Simulation summary

We ran r2SCAN on Co₄NbTa₃Si₄ (P-43m, no. 215) and found that its formation energy is -0.6 eV per atom.

When Au2SnCuIn2 (P-4m2) is calculated with PBEsol, the formation energy is -0.1 eV per atom.

When Tl₃FBr₂ (Immm, no. 71) is calculated with PBEsol, the lowest optical phonon at the zone centre (negative if imaginary) is -107.9 cm⁻¹, the mean electronic relative permittivity is 5.489 and the long-wavelength refractive index (mean over directions) is 2.343.

We ran HSE06 on CaY2S3O (Cm) and found that its lowest optical phonon at the zone centre (negative if imaginary) is 96.68 cm⁻¹.

We ran PBEsol on Rh₄TiZn₃ (P4/mmm, no. 123) and found that its lowest optical phonon at the zone centre (negative if imaginary) is 95.45 cm⁻¹.

When Nb7Pt (P4/mmm) is calculated with r2SCAN, the density is 9.977 g/cm³, the mean distance to the nearest neighbour is 2.833 Å, the lattice constant a is 6.503 Å, the lattice constant c is 3.328 Å and the mean distance from the Pt site to its 14 nearest neighbours is 3.031 Å.

We ran optB88-vdW on IrTi₆Sb (Pm-3, no. 200) and found that its formation energy is -0.5 eV per atom.

We ran HSE06 on LaThN2I (P21/m) (at 2 GPa) and found that its lowest optical phonon at the zone centre (negative if imaginary) is 40.63 cm⁻¹.

When trirutile nickel tantalate is calculated with HSE06, the net magnetic moment is 0.2 μB per atom.

When In2Ga3AsBi4 (Imm2) (on the lattice of In2Ga3AsSb4) is calculated with EV93, the density of states within about 0.2 eV of the Fermi level is 0.048 states/eV per atom.

When NaY2AgSe4 (P2/m) is calculated with LDA (remark: doubtful), the hole mass (harmonic mean over directions) is 0.376 m_e.

When CdAuAgGeTe₄ (I-4, no. 82) is calculated with PET-MAD-S 1.6 (machine-learned potential), the volume is 32 Å³ per atom.

We ran PBEsol on Cu₂AgSbS₄ (I-42m, no. 121) and found that its volume is 20 Å³ per atom.

When lead monotelluride (P6₃/mmc, no. 194) is calculated with LAK, the volume is 38 Å³ per atom. Experiment gives PbTe (Fm-3m) a volume of 33.36 Å³/atom (120 K, diffraction).

We ran PET-OMat-S+D3(BJ) (machine-learned potential) on Bi₂S₂Se (R-3m, no. 166) (ε = +1.6% along [1-100], all other strain components zero) and found that its lowest optical phonon at the zone centre (negative if imaginary) is 40.37 cm⁻¹.

When SnKS₃ (P-1, no. 2) (-4.5% biaxial strain in (001), no Poisson relaxation) is calculated with RS-DDH, the theoretical smallest direct gap is 3.087 eV.

We ran SevenNet-0 (machine-learned potential) on Ag₂LaSrGe₂ (P-3m1, no. 164) and found that its elastic constant C44 is 18.24 GPa, its Poisson's ratio (Hill average) is 0.317, its longitudinal speed of sound in a polycrystal is 3.316 km/s, its transverse speed of sound in a polycrystal is 1.718 km/s and its elastic Debye temperature is 195.1 K.

We ran HSE06 on ZrBaAs₂O₈ (C2/m, no. 12) and found that its theoretical band gap is 5.7 eV.

We ran r2SCAN on Si₇C (Amm2, no. 38) (shear strain of +3.38% between the [100] and [001] directions) and found that its mean distance to the nearest neighbour is 2.136 Å, its shortest distance from C to its first shell of neighbours is 1.993 Å and its longest distance from C to its first shell of neighbours is 2.188 Å.

We ran PBEsol+DMFT on Ga₃V₂Ti (Cmmm, no. 65) and found that its largest lasting moment of a d shell in the paramagnet is 0.260 μB, its largest instantaneous moment of a d shell is 1.862 μB and its mass enhancement of the quasiparticles is 1.304.

When OsThH₆ (R-3m, no. 166) is calculated with HSE12, the theoretical smallest direct gap is 4.109 eV.

We ran r2SCAN on Sn₂Ru (I4/mcm, no. 140) (-0.8% (100) biaxial strain) and found that its lowest optical phonon at the zone centre (negative if imaginary) is 74.64 cm⁻¹.

We ran r2SCAN on Ge₅SSe₃Te (R3m, no. 160) (pressurized to 3 GPa) and found that its lattice constant a is 3.910 Å, its lattice constant c is 50.19 Å, its density is 5.695 g/cm³, its mean distance to the nearest neighbour is 2.638 Å, its shortest distance from Se to its first shell of neighbours is 2.626 Å and its longest distance from Se to its first shell of neighbours is 3.002 Å.

We ran PBEsol on FeV₃Nb₂ (R-3m, no. 166) (+3% biaxial strain in (0001), no Poisson relaxation) and found that its density of states within about 0.2 eV of the Fermi level is 0.969 states/eV per atom, its energy relative to the unstrained cell is 34.18 meV/atom and its mean in-plane stress, positive in tension is 12.09 GPa.